Computed values

## BaGa2SiSe6 (space group P1, no. 1)
r2SCAN+rVV10 results
V/N: 26.2 Å³/atom

## SrMg15B144N16 (space group R3m, no. 160)
r²SCAN results
V/N: 7.9 Å³/atom

## Na2In2SiS6 (space group Cc)
r²SCAN results
V/N: 25.3 Å³/atom
observed: volume 24.43 Å³/atom (293 K, diffraction)

## HfTi2Ge (space group P42/n, no. 86)
r²SCAN results
V/N: 18.2 Å³/atom

## MnTaO4 (space group P2/c, no. 13)
HSE06 results
V/N: 10.9 Å³/atom

## Ag2TiO3 (space group C2/c)
r²SCAN results
V/N: 13.3 Å³/atom
observed: volume 13.18 Å³/atom (diffraction)

## RhSe2 (space group Pnma, no. 62)
r²SCAN results
V/N: 19.7 Å³/atom
observed: RhSe2 (Pa-3): volume 17.84 Å³/atom (diffraction)

## U2Al3Si (space group R-3m, no. 166)
r²SCAN results
V/N: 18.8 Å³/atom